Computed values

Task: estimate the EAM (force field) result for the Pd-Pt-Ag compound Pd₂PtAg (space group P4/mmm) (remark: without LO-TO splitting).
Answer: highest zone-center phonon 194 cm-1

Task: estimate the DFT-PBEsol result for Co4HfNbSi4 (space group Cmmm) (remark: without LO-TO splitting).
Answer: highest zone-center phonon 550 cm-1

Task: estimate the DFT-PBEsol result for the gold aluminum oxide AuAlO₂ (space group Pna2₁) (remark: without LO-TO splitting).
Answer: highest zone-center phonon 824 cm-1

Q: What does DFT-PBEsol give for bismuth niobate (space group C2/c) ((001) in-plane biaxial strain of +1%) (remark: without LO-TO splitting)?
A: The highest zone-center phonon is 740 cm-1.
As measured, unstrained BiNbO4 (Pnna) has a highest zone-centre phonon of 894 cm⁻¹ (powder, Raman scattering at room temperature).